First-principles data

When monoclinic Bi1 S3 Sb1 (No. 8) is calculated with r2SCAN+D3(BJ), the length of lattice vector a is 14.44 Å, the b lattice parameter is 3.848 Å, the c is 9.264 Å, the ρ_calc is 5.532 g/cm3, the mean nearest-neighbour (NN) spacing is 2.538 Å and the lattice angle β of the conventional cell is 95.26 deg. When P substituting for Si (3-fold site) in GeSi2C3 (P3m1) (1 in 8) is calculated with PBE, the length of lattice vector a is 3.137 Å, the c is 7.981 Å, the mean distance between the dopant and its 3 nearest neighbours is 1.913 Å and the volumetric strain based on volume per atom is -0.636 %. We ran PBEsol on monoclinic manganese metavanadate (No. 12) and found that its length of lattice vector a is 9.813 Å, its b lattice parameter is 3.431 Å and its c is 6.951 Å. Measurements on it find a = 9.301, b = 3.532, c = 6.752 Å (powder XRD, on the paper's own axes). We ran PBEsol on orthorhombic cobalt monophosphide and found that its length of lattice vector a is 5.002 Å, its b lattice parameter is 3.232 Å, its c is 5.471 Å, its ρ_calc is 6.752 g/cm3, its mean nearest-neighbour (NN) spacing is 2.180 Å and its smallest interatomic separation is 2.180 Å. When it is measured, a = 5.6 Å (oP8, on the paper's own axes) and the density is 6.24 g/cm³ (MnP type). When orthorhombic silver sulphide (No. 63) (biaxially strained by -1% in the (001) plane) is calculated with PBEsol, the length of lattice vector a is 4.620 Å, the b lattice parameter is 6.851 Å and the c is 7.313 Å. We ran r2SCAN on a substitutional C impurity at the N site in rhombohedral Mo1 N3 W2 (No. 155) (1 out of 12) and found that its length of lattice vector a is 4.966 Å, its c is 8.571 Å, its mean distance between the dopant and its 6 nearest neighbours is 2.170 Å and its volumetric strain based on volume per atom is 0.172 %. We ran PBE on rhombohedral C1 Ca2 Si3 (No. 155) and found that its length of lattice vector a is 8.359 Å and its c is 10.67 Å. We ran r2SCAN on monoclinic ordered Ta0.5Nb0.5N (No. 8) and found that its length of lattice vector a is 7.700 Å, its b lattice parameter is 2.946 Å and its c is 7.701 Å. When C substituting for N (next to 4 In and 2 Sc) in Sc2InN3 (I4/mmm) (1 in 15) is calculated with PBE, the length of lattice vector a is 3.224 Å, the c is 13.97 Å, the mean distance between the dopant and its 6 nearest neighbours is 2.301 Å and the volumetric strain based on volume per atom is 0.745 %. When a 2D sheet of Hf1 Se1 Te1 (with +2.4% equibiaxial strain applied in the sheet plane) is calculated with PBE, the length of lattice vector a is 3.946 Å, the b lattice parameter is 6.855 Å and the thickness between the outermost atoms is 3.606 Å. We ran PBE on N substituting for O (6-fold site) in Sr2HfTiO6 (I4/m) (1 in 18) and found that its length of lattice vector a is 5.672 Å, its c is 8.172 Å, its mean distance between the dopant and its 2 nearest neighbours is 2.059 Å and its volumetric strain based on volume per atom is 0.685 %. We ran PBEsol on a substitutional Bi impurity at the Sn site in tetragonal ordered Sn0.25Si0.75 (No. 115) (1 out of 8) and found that its length of lattice vector a is 4.021 Å, its c is 5.773 Å, its mean distance between the dopant and its 4 nearest neighbours is 2.668 Å and its volumetric strain based on volume per atom is 0.395 %. We ran PBEsol on a substitutional Bi impurity at the Zr site in rhombohedral ordered Zr0.4Ti0.6N (No. 166) (1 out of 8) and found that its length of lattice vector a is 3.095 Å, its c is 37.95 Å, its mean distance between the dopant and its 6 nearest neighbours is 2.362 Å and its volumetric strain based on volume per atom is 1.958 %. We ran r2SCAN on P substituting for Ge (site 3 of 7) in Ge7Si (R3m) (1 in 28) and found that its length of lattice vector a is 3.997 Å, its c is 39.04 Å, its mean distance between the dopant and its 4 nearest neighbours is 2.429 Å and its volumetric strain based on volume per atom is 0.364 %. We ran PBEsol on a substitutional Zn impurity at the Al site in orthorhombic Al1 In1 P1 Sb1 (No. 25) (1 out of 8) and found that its length of lattice vector a is 4.127 Å, its b lattice parameter is 4.266 Å, its c is 6.100 Å, its mean distance between the dopant and its 4 nearest neighbours is 2.496 Å and its volumetric strain based on volume per atom is -0.475 %. When a substitutional Si impurity at the Ga site (site 1 of 2) in rhombohedral Al1 Ga2 In1 O6 (No. 146) (1 out of 8) is calculated with r2SCAN, the length of lattice vector a is 5.076 Å, the c is 13.57 Å, the mean distance between the dopant and its 6 nearest neighbours is 1.852 Å and the volumetric strain based on volume per atom is 0.159 %. We ran PBE on a substitutional Na impurity at the Mg site (site 2 of 2) in rhombohedral Al1 Mg2 Nb1 O6 (No. 146) (1 out of 8) and found that its length of lattice vector a is 5.109 Å, its c is 14.14 Å, its mean distance between the dopant and its 6 nearest neighbours is 2.289 Å and its volumetric strain based on volume per atom is 1.878 %. We ran PBEsol on a substitutional Au impurity at the Ag site in NaCl-type silver chloride (1 out of 16) and found that its length of lattice vector a is 5.470 Å, its mean distance between the dopant and its 6 nearest neighbours is 2.776 Å and its volumetric strain based on volume per atom is 1.223 %. We ran r2SCAN on cubic ruthenium ditelluride (No. 205) and found that its length of lattice vector a is 6.440 Å. In experiments on it, a = 6.373 Å (pyrite type (C2)). We ran PBE on monoclinic Pd1 Si2 Ti1 (No. 11) and found that its length of lattice vector a is 4.910 Å, its b lattice parameter is 3.539 Å, its c is 6.999 Å and its lattice angle β of the conventional cell is 93.69 deg. We ran PBE on trigonal Cd2 P2 Sr1 (No. 164) and found that its length of lattice vector a is 4.384 Å, its c is 7.321 Å, its ρ_calc is 5.103 g/cm3, its mean nearest-neighbour (NN) spacing is 2.755 Å and its smallest interatomic separation is 2.661 Å. Experimentally, it has a = 4.338 Å (powder, Guinier X-ray diffraction). When monoclinic Al1 N3 Sc1 Y1 (No. 12) is calculated with PBE, the length of lattice vector a is 10.55 Å, the b lattice parameter is 3.219 Å and the c is 9.060 Å. When Pb substituting for Sb (next to 3 Co and 1 Ni) in Mn2CoNiSb2 (R3m) (1 in 8) is calculated with PBEsol, the length of lattice vector a is 4.083 Å, the c is 20.06 Å, the mean distance between the dopant and its 4 nearest neighbours is 2.579 Å and the volumetric strain based on volume per atom is 0.660 %. We ran PBEsol on S substituting for N (next to 2 Ge and 1 Si) in GeSiN2O (P21) (8.33% S) and found that its length of lattice vector a is 5.371 Å, its b lattice parameter is 5.013 Å, its c is 5.603 Å, its mean distance between the dopant and its 3 nearest neighbours is 2.295 Å and its volumetric strain based on volume per atom is 2.828 %. We ran PBEsol on a substitutional Mn impurity at the Co site in B20 cobalt monosilicide (No. 198) (1 out of 16) and found that its length of lattice vector a is 4.394 Å, its mean distance between the dopant and its 13 nearest neighbours is 2.520 Å and its volumetric strain based on volume per atom is 0.509 %. We ran r2SCAN on a substitutional Ta impurity at the Mo site in tetragonal ordered W0.5Mo0.5O3 (No. 99) (1 out of 4) and found that its length of lattice vector a is 5.329 Å, its c is 3.996 Å, its mean distance between the dopant and its 5 nearest neighbours is 1.930 Å and its volumetric strain based on volume per atom is 0.831 %. We ran PBEsol on tetragonal ordered Hf0.5Zr0.5O2 (No. 115) and found that its length of lattice vector a is 3.575 Å and its c is 5.161 Å. When a substitutional P impurity at the S site (8-fold site) in tetragonal Cu4 Rb1 S3 (No. 123) (1 out of 12) is calculated with PBEsol, the length of lattice vector a is 3.867 Å, the c is 9.264 Å, the mean distance between the dopant and its 8 nearest neighbours is 2.323 Å and the volumetric strain based on volume per atom is -0.016 %. When a substitutional Zn impurity at the Al site in monoclinic Al1 B2 Ga1 W2 (No. 5) (1 out of 5) is calculated with r2SCAN, the length of lattice vector a is 3.213 Å, the b lattice parameter is 13.85 Å, the c is 3.110 Å, the mean distance between the dopant and the closest atom is 2.306 Å and the volumetric strain based on volume per atom is -0.024 %. When tetragonal Bi2 Fe2 Rb1 (No. 139) is calculated with PBEsol, the length of lattice vector a is 3.556 Å, the c is 19.27 Å, the ρ_calc is 8.384 g/cm3, the mean nearest-neighbour (NN) spacing is 2.799 Å and the smallest interatomic separation is 2.514 Å. We ran PBEsol on a substitutional Pb impurity at the Nb site (next to 2 C and 4 N) in monoclinic C1 Hf2 N3 Nb2 (No. 6) (1 out of 8) and found that its length of lattice vector a is 5.547 Å, its b lattice parameter is 3.199 Å, its c is 5.510 Å, its mean distance between the dopant and its 6 nearest neighbours is 2.400 Å and its volumetric strain based on volume per atom is 3.355 %. We ran PBE on cubic Co1 Hf1 Si1 (No. 216) and found that its length of lattice vector a is 5.786 Å, its ρ_calc is 9.106 g/cm3, its mean nearest-neighbour (NN) spacing is 2.505 Å and its smallest interatomic separation is 2.505 Å.